DFT results

Al2NP [P3m1], biaxial ε∥ = +2%, (0001) plane / PBEsol / calculated band gap 0.00 eV
antiperovskite Sc3BPb, sheared by +4.5% between the [110] and [001] axes / WC / density of states within about 0.2 eV of the Fermi level 0.280 states/eV per atom
NiPtAgAl [P4mm] / WC / density of states within about 0.2 eV of the Fermi level 0.455 states/eV per atom / mean Fermi velocity 5.216 10⁵ m/s
ellisite (Tl3AsS3) / SevenNet-l3i5 (machine-learned potential) / volume 29.2 Å³ per atom; vs observed: volume = 26.41 Å³/atom (diffraction)